Computed values

In the lab, PuBi (Fm-3m) shows an ordered moment of 0.5 μB (for Pu). With PBEsol+SOC, we obtain for NaCl-type plutonium bismuthide (remark: not the ground state) an electronic density of states near the Fermi level (within about 0.2 eV) of 3.671 states/eV per atom, a max. atomic spin moment ms of 4.729 μ_B and a largest orbital moment magnitude on any atom of 2.993 μ_B.
Calculations on the (110) surface of VCo4Al5 (P4/mmm) (4.0 Å film) with r2SCAN yield an electronic density of states near the Fermi level (within about 0.2 eV) of 0.819 states/eV per atom.
With PBEsol, we obtain for the CuTa(1 0 1) surface (P4/nmm) (10.4 Å thick layer) an electronic density of states near the Fermi level (within about 0.2 eV) of 0.790 states/eV per atom.
With MVS, we obtain for the AlZn2MgCa(1 0 0) surface (I-4m2) (6.3 Å thick layer) an electronic density of states near the Fermi level (within about 0.2 eV) of 0.477 states/eV per atom.
With r2SCAN, we obtain for the GaAu2BaGe(1 0 0) surface (P4/nmm) (6.9 Å thick layer) an electronic density of states near the Fermi level (within about 0.2 eV) of 0.627 states/eV per atom.
With HSE06, we obtain for a film with its surfaces parallel to the (100) planes of Al2InZn2 (~10 Å thick, indexed on the ordered crystal's axes, outermost In replaced by Tl) an electronic density of states near the Fermi level (within about 0.2 eV) of 0.337 states/eV per atom.
With HSE06, we obtain for the NiLaGe3(1 0 0) surface (I4mm) (6.6 Å thick layer) an electronic density of states near the Fermi level (within about 0.2 eV) of 0.369 states/eV per atom.
Calculations on Mg3AuAg2 (P4/mmm) with mBEEF yield an electronic density of states near the Fermi level (within about 0.2 eV) of 0.281 states/eV per atom.
Calculations on the MoTa5(1 0 0) surface (C2/m) (9.8 Å thick layer) with PBEsol yield an electronic density of states near the Fermi level (within about 0.2 eV) of 1.000 states/eV per atom.
Calculations on the PtTiGe2(0 1 0) surface (Pmc21) (12.9 Å thick layer) with r2SCAN+rVV10 yield an electronic density of states near the Fermi level (within about 0.2 eV) of 0.573 states/eV per atom.
Calculations on GaCuMn (P-6m2) with HSEsol yield an electronic density of states near the Fermi level (within about 0.2 eV) of 0.342 states/eV per atom, a near-EF spin polarization of -52.85 % and a max. atomic spin moment ms of 4.007 μ_B.
Calculations on a film with its surfaces parallel to the (110) planes of ZnNiY2 (slab thickness of about 10 Å) with HSE12 yield an electronic density of states near the Fermi level (within about 0.2 eV) of 0.549 states/eV per atom.
Calculations on the SnSeTe(1 1 0) surface (C2/m) (7.6 Å thick layer) with HSE06 yield an electronic density of states near the Fermi level (within about 0.2 eV) of 0.284 states/eV per atom.
With PBEsol, we obtain for the (0 1 0) surface plane of manganese tetraboride (MnB4) (Pnnm) (16.0 Å thick layer) an electronic density of states near the Fermi level (within about 0.2 eV) of 0.249 states/eV per atom and a max. atomic spin moment ms of 0.541 μ_B.
With MS-PBEl, we obtain for the CuAgYLa(1 1 0) surface (F-43m) (5.1 Å thick layer) an electronic density of states near the Fermi level (within about 0.2 eV) of 1.273 states/eV per atom.
With r2SCAN, we obtain for the SnNiPtSc(1 1 0) surface (F-43m) (4.5 Å thick layer) an electronic density of states near the Fermi level (within about 0.2 eV) of 0.694 states/eV per atom.
With HSE12, we obtain for the Y5CS5(1 0 0) surface (C2/m) (11.5 Å thick layer) an electronic density of states near the Fermi level (within about 0.2 eV) of 0.170 states/eV per atom.
With HSE06, we obtain for AuAgIn (I4mm) an electronic density of states near the Fermi level (within about 0.2 eV) of 0.260 states/eV per atom and an average vF of 13.33 10⁵ m/s.
With PBEsol, we obtain for the Al2Ag5(1 1 0) surface (I4/mmm) (6.5 Å thick layer) (remark: doubtful) an electronic density of states near the Fermi level (within about 0.2 eV) of 0.293 states/eV per atom.
With optB88-vdW, we obtain for the Rh3Ir4Fe(0 1 0) surface (C2/m) (5.4 Å thick layer) an electronic density of states near the Fermi level (within about 0.2 eV) of 1.656 states/eV per atom, a near-EF spin polarization of -1.01 % and a max. atomic spin moment ms of 3.020 μ_B.
With r2SCAN, we obtain for the Cr2Ti2C3(0 0 1) surface (C2/m) (9.6 Å thick layer) an electronic density of states near the Fermi level (within about 0.2 eV) of 0.455 states/eV per atom, a near-EF spin polarization of 38.37 % and a max. atomic spin moment ms of 2.101 μ_B.
Calculations on the Hg3Y(10-10) surface (P63/mmc) (11.3 Å thick layer) with PBEsol yield an electronic density of states near the Fermi level (within about 0.2 eV) of 0.652 states/eV per atom.
Calculations on the SnHfSe2Te2(1 0 0) surface (C2/m) (12.4 Å thick layer) with r2SCAN yield an electronic density of states near the Fermi level (within about 0.2 eV) of 0.306 states/eV per atom.
With GAM, we obtain for the Sn2AgNi3Sb(0 1 0) surface (Cm) (10.3 Å thick layer) an electronic density of states near the Fermi level (within about 0.2 eV) of 0.602 states/eV per atom.